Simulation summary

GePt₃Si₂ (Cm, monoclinic) | DFT (r2SCAN) | average DOS within approximately ±0.2 eV of the Fermi level: 0.363 states/eV per atom | direction-averaged Drude plasma frequency: 6.120 eV | ρ × λ (directional average): 11.20 10⁻¹⁶ Ω m²
tetragonal AsGe | DFT (LDA) | average DOS within approximately ±0.2 eV of the Fermi level: 0.253 states/eV per atom | mean Fermi speed: 13.64 10⁵ m/s | direction-averaged Drude plasma frequency: 8.119 eV | free-carrier plasma energy in the ab plane: 9.652 eV | Drude ħω_p (c-axis component): 3.382 eV | ρ × λ (directional average): 10.76 10⁻¹⁶ Ω m²
AlBa (Pm-3m, cubic), keeping the BaMg lattice | DFT (r2SCAN) | average DOS within approximately ±0.2 eV of the Fermi level: 0.835 states/eV per atom | mean Fermi speed: 5.271 10⁵ m/s
InN₂SSc₄ (P-6m2, hexagonal), keeping the Sc₄InC₂S lattice | DFT-PBEsol | average DOS within approximately ±0.2 eV of the Fermi level: 0.482 states/eV per atom
GaMo₆Pt (Pm-3, cubic) | DFT-PBEsol (remark: doubtful) | average DOS within approximately ±0.2 eV of the Fermi level: 0.689 states/eV per atom
La₂Ni₃Si (P-6m2, hexagonal) | DFT (r2SCAN) | average DOS within approximately ±0.2 eV of the Fermi level: 0.659 states/eV per atom | direction-averaged Drude plasma frequency: 2.902 eV | free-carrier plasma energy in the ab plane: 3.186 eV | Drude ħω_p (c-axis component): 2.228 eV | ρ × λ (directional average): 20.40 10⁻¹⁶ Ω m² | basal-plane ρλ: 16.76 10⁻¹⁶ Ω m²
AgScZn₂ (Fm-3m, cubic) | DFT-PBEsol | average DOS within approximately ±0.2 eV of the Fermi level: 0.362 states/eV per atom | mean Fermi speed: 5.973 10⁵ m/s
Ti3Cr2 (R-3m), on the lattice of Ti3Mo2 | DFT (r2SCAN) | average DOS within approximately ±0.2 eV of the Fermi level: 0.782 states/eV per atom
Ag₄CaP₂ (Cmmm, orthorhombic), at 2.5 GPa | DFT (LDA) | average DOS within approximately ±0.2 eV of the Fermi level: 0.235 states/eV per atom
AlCuGa (I4mm, tetragonal) | DFT (LDA) | average DOS within approximately ±0.2 eV of the Fermi level: 0.335 states/eV per atom | mean Fermi speed: 12.06 10⁵ m/s
Al₆AuBa₂Cu (R-3m, rhombohedral) | rev-vdW-DF2 | average DOS within approximately ±0.2 eV of the Fermi level: 0.342 states/eV per atom
AsGeLa₂Pd₂ (P-6m2, hexagonal), at 1 GPa | DFT-PBEsol | average DOS within approximately ±0.2 eV of the Fermi level: 0.592 states/eV per atom
rhombohedral FeLaO₃, at 7.5 GPa | DFT (r2SCAN) | average DOS within approximately ±0.2 eV of the Fermi level: 0.286 states/eV per atom | spin polarisation of the electronic states near the Fermi level: -27.67 % | maximum spin magnetic moment on a single atom: 3.791 μB [expt.: FeLaO3 (orthorhombic perovskite, Pnma) at ambient pressure: ordered moment 4.6 μB (for Fe)]
As₂AuGe (C2/m, monoclinic), (100) plane strained biaxially by +1% | hybrid DFT (HSE06) | average DOS within approximately ±0.2 eV of the Fermi level: 0.250 states/eV per atom | mean Fermi speed: 10.28 10⁵ m/s | strain energy Es: 1.841 meV per atom | ⟨σ∥⟩ (tension positive): 1.500 GPa
BaO₆Rh₂ (P-31m, trigonal) | WC | average DOS within approximately ±0.2 eV of the Fermi level: 0.658 states/eV per atom
Lu₂Ni₃Ru (R-3m, rhombohedral), ε_biax = -3.6% in the (10-10) plane, all other strains zero | TM | average DOS within approximately ±0.2 eV of the Fermi level: 0.859 states/eV per atom
Al₃MoPtTi (Amm2, orthorhombic) | OFR2 | average DOS within approximately ±0.2 eV of the Fermi level: 0.307 states/eV per atom
BaIrSnO6 (P312) | mBEEF (remark: not the ground state) | average DOS within approximately ±0.2 eV of the Fermi level: 0.204 states/eV per atom | spin polarisation of the electronic states near the Fermi level: 82.82 % | maximum spin magnetic moment on a single atom: 1.494 μB
Fe₄NiPt (Cmmm, orthorhombic) | DFT (r2SCAN) | average DOS within approximately ±0.2 eV of the Fermi level: 0.778 states/eV per atom | spin polarisation of the electronic states near the Fermi level: -64.05 % | isotropic shear modulus μ (Hill approximation): 27.18 GPa | modulus of elasticity (Hill average): 77.74 GPa | maximum spin magnetic moment on a single atom: 3.020 μB | Poisson's ratio (Voigt–Reuss–Hill average): 0.430
BaGaMg (P4/nmm, tetragonal), keeping the BaMgSi lattice | hybrid DFT (HSE06) | average DOS within approximately ±0.2 eV of the Fermi level: 0.663 states/eV per atom
Ga₃Ir₂Ti₃ (P-62m, hexagonal) | DFT (LDA) | average DOS within approximately ±0.2 eV of the Fermi level: 0.429 states/eV per atom
L12 Al₃Nb | hybrid DFT (HSE06) | average DOS within approximately ±0.2 eV of the Fermi level: 0.466 states/eV per atom | mean Fermi speed: 5.592 10⁵ m/s
Sc4Ir2Au (R-3m) | BEEF-vdW | average DOS within approximately ±0.2 eV of the Fermi level: 0.552 states/eV per atom
SnCu (P6/mmm) | TPSS | average DOS within approximately ±0.2 eV of the Fermi level: 0.395 states/eV per atom | energy per atom referenced to the P63/mmc structure: 74.37 meV per atom